Benchmark for NbPt2 (Immm)

Volume: calculated: BEEF-vdW 16.27 Å³/atom; DFT (PBE) 16.1 Å³/atom; HSEsol 15.32 Å³/atom; SOGGA 15.36 Å³/atom; r2SCAN+rVV10 15.67 Å³/atom; r2SCAN+D3(BJ)+SOC 15.57 Å³/atom; SevenNet-0 (machine-learned potential) 16.25 Å³/atom; DFT (PBEsol) 15.54 Å³/atom; optB86b-vdW 15.93 Å³/atom; r2SCAN+SOC 15.79 Å³/atom; TM 15.61 Å³/atom; r2SCAN meta-GGA 15.82 Å³/atom; HSE06 hybrid DFT 15.63 Å³/atom; DFT-LDA 15.18 Å³/atom | experiment: 15.60 Å³/atom (diffraction)